DFT results

α-quartz germanium dioxide in P3_121, #152, spin-paired calculation by r²SCAN -> formation energy from the elements -1.76 eV atom⁻¹ [experimental value: GeO2 (P3121): formation enthalpy = -550 kJ/mol (298 K, thermochemical tables)]
Mg2UN2 in P-3m1, #164 by r²SCAN -> formation energy from the elements -0.77 eV atom⁻¹
CsAlVF6 in Imma by GGA-PBE -> formation energy from the elements -3.08 eV atom⁻¹
YCuB4 in Cmmm, #65 by GGA-PBE -> formation energy from the elements -0.37 eV atom⁻¹
K2MoTcO6 in Fm-3m, #225 by r2SCAN+U -> formation energy from the elements -2.02 eV atom⁻¹
NbBr4 in C2/m by PBE+D3 -> formation energy from the elements -0.87 eV atom⁻¹
α-sodium thiophosphate by HSE -> formation energy from the elements -0.98 eV atom⁻¹
YPd2Si in Pnma, #62 by r²SCAN -> formation energy from the elements -1.00 eV atom⁻¹
SrPS3 in P2_1/c, #14 by r²SCAN -> formation energy from the elements -1.33 eV atom⁻¹
VO(SO4) in P4/n by GGA-PBE -> formation energy from the elements -1.69 eV atom⁻¹ [experimental value: VO(SO4) (phase not stated): formation enthalpy = -1309 kJ/mol (298 K)]
Rb2KVCl5 in P4/mmm by GGA-PBEsol -> formation energy from the elements -1.73 eV atom⁻¹
ScAlN2 in R-3m, #166 by r²SCAN -> formation energy from the elements -1.73 eV atom⁻¹
Cs34Sr7S24 in P1, #1 by r²SCAN -> formation energy from the elements -1.46 eV atom⁻¹
Gd6PdGaAl in Immm, #71 by r²SCAN -> formation energy from the elements -0.39 eV atom⁻¹
RbNa2CoO2 in I4/mmm by r²SCAN -> formation energy from the elements -1.24 eV atom⁻¹
NiZrCl6 in Pnn2, #34 by r2SCAN+U -> formation energy from the elements -1.65 eV atom⁻¹